DFT results

## α-aluminum(III) oxide (space group #167)
rev-vdW-DF2 results
lattice constant a: 4.792 angstrom
lattice parameter c: 13.059 angstrom
experimental value: a = 4.754, c = 12.982 Å (diffraction)

## beta-plumbic oxide
BLYP results
E_form: -0.80 eV/atom
experimental value: formation enthalpy = -277 kJ/mol, or -0.957 eV/atom (rutile, 298 K)